DFT results

compound, space group, system, method, remark, result, experiment
β-indium(II) selenide, -, strained +1.2% in shear between [1-100] and [11-20], HSE06+D3, -, theoretical VBM–CBM gap 1.3 eV, "unstrained InSe (P63/mmc): band gap = 1.34 eV (12 K, photoluminescence)"
Al₃SbAs₂, "P-3m1, No. 164", "ordering with P3m1 symmetry, 33% of pairs unlike", r²SCAN, -, volume 20 Å³/atom, -
Sr2Cu2BiSb, P-4m2, on the lattice of Ca2Cu2BiSb, r²SCAN, -, single-crystal elastic constant C33 164.9 GPa; single-crystal elastic constant C44 23.25 GPa; Poisson's ratio (Voigt–Reuss–Hill average) 0.308; v_L (polycrystal) 4.146 km s⁻¹; transverse elastic wave velocity in the polycrystal 2.183 km s⁻¹; Debye temperature derived from elastic moduli 253.3 K, -
Ca2MnGe2O7, P-421m, -, PBE+U, -, length of lattice vector a 8.180 Å; lattice constant c 5.265 Å, -
KMnVF₆, "P312, No. 149", -, HSE06, -, theoretical VBM–CBM gap 3.5 eV, -
NbS2, P63mc, -, BEEF-vdW, -, average DOS within approximately ±0.2 eV of the Fermi level 0.642 states/eV per atom, -
SrMnIn₃, "Pm-3m, No. 221", -, SevenNet-l3i5 (machine-learned potential), -, G_H 7.10 GPa; aggregate Young's modulus Y (VRH) 19.47 GPa; maximum phonon frequency at Γ (simulation cell) 173.8 1/cm; Poisson's ratio (Voigt–Reuss–Hill average) 0.372; v_L (polycrystal) 2.434 km s⁻¹; transverse elastic wave velocity in the polycrystal 1.098 km s⁻¹, -
PtSn4, Ccce, -0.5% uniaxial strain along [100], PET-OMat-S (machine-learned potential), -, energy difference ΔE with respect to the unstrained lattice 0.124 meV atom⁻¹; axial stress under uniaxial loading (tensile positive) -0.326 GPa, -
Ag₂AsF₈, "C2/m, No. 12", with the lattice vectors of Ag₂SbF₈, rev-vdW-DF2, -, average DOS within approximately ±0.4 eV of the Fermi level 0.276 states/eV per atom, -
NaAuSe, "Cmme, No. 67", -, PBEsol, -, transverse elastic wave velocity in the polycrystal 1.078 km s⁻¹; Debye temperature derived from elastic moduli 122.3 K, -
Ni₈N, "Fm-3m, No. 225", AFM stacking of FM (111) layers, r²SCAN, -, average DOS within approximately ±0.2 eV of the Fermi level 1.227 states/eV per atom; max. atomic spin moment m_s 0.777 μB, -
CaCuFeGe2, I-4m2, -1.2% biaxial strain in the (001) plane, r²SCAN, not the ground state; doubtful, volume 17 Å³/atom, -